DFT results

In the lab, CaZn2N2 (P-3m1) shows a band gap of 1.9 eV (crystalline CaZn2N2, powder, 300 K, optical absorption). Calculations on CaZn2N2 (P-3m1) (single point on the r2SCAN geometry) with TASK yield a theoretical Eg (direct) of 1.67 eV.
In experiments on Gd4GaSbS9 (Aea2), the band gap is 2.41 eV (orthorhombic). With r2SCAN+D3, we obtain for Gd4GaSbS9 (Aea2) a theoretical Eg (direct) of 2.56 eV.
With r2SCANh, we obtain for CdI2-type MgI2 (P-3m1) a theoretical Eg (direct) of 5.10 eV.
Experiment gives Cs2HgSe2 (Pbam) a band gap of 2.9 eV (powder, diffuse reflectance). Calculations on Cs2HgSe2 (Pbam) with revPBE yield a theoretical Eg (direct) of 1.84 eV.
Calculations on rhombohedral BiFeO3 (R3c) with GGA-PBE yield a theoretical Eg (direct) of 1.06 eV.
Calculations on rhombohedral perovskite CsGeCl3 (r2SCAN+rVV10 optimized structure) with CAM-B3LYP yield a theoretical Eg (direct) of 5.14 eV.
Calculations on BaAl4Se7 (Pc) (r2SCAN+rVV10 optimized structure) with an optimally tuned hybrid with spin-orbit coupling yield a theoretical Eg (direct) of 4.06 eV.
With AM05, we obtain for otavite (CdCO3) a theoretical Eg (direct) of 3.80 eV.
As measured, Bi7O5F11 (C2) has a band gap of 4.05 eV (UV-vis diffuse reflectance). Calculations on Bi7O5F11 (C2) (single point on the r2SCAN geometry) with r2SCAN0 (remark: it relaxed far from the starting structure) yield a theoretical Eg (direct) of 6.37 eV.
Calculations on AlCl3 (C2/m) with HSE06 yield a theoretical Eg (direct) of 7.01 eV.
Experiment gives ZnO (P63mc) a band gap of 3.35 eV (hexagonal). With HSE06, we obtain for wurtzite ZnO (P63mc) a theoretical Eg (direct) of 2.51 eV.
With r2SCANh, we obtain for half-Heusler DyNiSb (single point on the r2SCAN geometry) (remark: 4f levels left out) a theoretical Eg (direct) of 1.66 eV.
With OFR2, we obtain for Tl2CeP2S7 (P21/c) a theoretical Eg (direct) of 0.64 eV.
In experiments on RbCu2VS4 (Ama2), the band gap is 1.45 eV (optical measurement). With r²SCAN, we obtain for RbCu2VS4 (Ama2) a theoretical Eg (direct) of 1.39 eV.
With PBE0, we obtain for trigonal CsNO3 a theoretical Eg (direct) of 6.36 eV.
In the lab, Cs2MgGe3Se8 (P212121) shows a band gap of 2.04 eV (orthorhombic). Calculations on Cs2MgGe3Se8 (P212121) (r2SCAN+rVV10 optimized structure) with HSE06 with spin-orbit coupling yield a theoretical Eg (direct) of 2.44 eV.
Calculations on TlBiTe2 (R-3m) with HSEsol yield a theoretical Eg (direct) of 0.57 eV.
With HSEsol, we obtain for CaZn2P2 (P-3m1) a theoretical Eg (direct) of 1.88 eV.
Calculations on KInS2 (C2/c) with HSE06+D3 yield a theoretical Eg (direct) of 3.33 eV.
Experimentally, GaN (F-43m) has a band gap of 3.23 eV (zincblende, direct, modulated photoreflectance). Calculations on cubic GaN with HSEsol yield a theoretical Eg (direct) of 3.12 eV.
In the lab, CuAlTe2 (I-42d) shows a band gap of 2.06 eV. Calculations on CuAlTe2 (I-42d) (r2SCAN+rVV10 optimized structure) with CAM-B3LYP yield a theoretical Eg (direct) of 4.79 eV.
With G0W0@HSE06, we obtain for RbAuCl4 (C2/c) (on the r2SCAN+rVV10 structure) a theoretical Eg (direct) of 4.85 eV.
As measured, Na2In2SiS6 (Cc) has a band gap of 3.27 eV (monoclinic). Calculations on Na2In2SiS6 (Cc) (single point on the r2SCAN geometry) with G0W0@r2SCAN yield a theoretical Eg (direct) of 4.20 eV.
Experiment gives Cs2ZnGe3Te8 (P212121) a band gap of 1.07 eV (orthorhombic). With PBE0, we obtain for Cs2ZnGe3Te8 (P212121) a theoretical Eg (direct) of 2.00 eV.